In experiments on CaSi2 (P-3m1), the volume is 22.25 Å³/atom (diffraction). CaSi2 (P4332) was studied in PET-OMAD-S (machine-learned potential), where its average volume per atom equals 21 Å³/atom.